DFT results

B2 FeAl
functional: r2SCAN
V/N: 12.6 Å3/atom
observed: volume = 12.32 Å³/atom (diffraction)

LaTi₂Al₂₀ in Fd3̄m
functional: optB86b-vdW
V/N: 17.3 Å3/atom
observed: volume = 17.52 Å³/atom (298 K, diffraction)

rock-salt LaTe in Fm3̄m
functional: B3LYP
G_iso: 19.7 GPa
E_iso: 52.7 GPa
ν_iso: 0.336
second-order elastic constant C11: 127 GPa
second-order elastic constant C12: 16.5 GPa
second-order elastic constant C13: 16.5 GPa

rock-salt BaTe in Fm-3m
functional: BLYP
V/N: 46.7 Å3/atom
observed: volume = 42.62 Å³/atom (diffraction)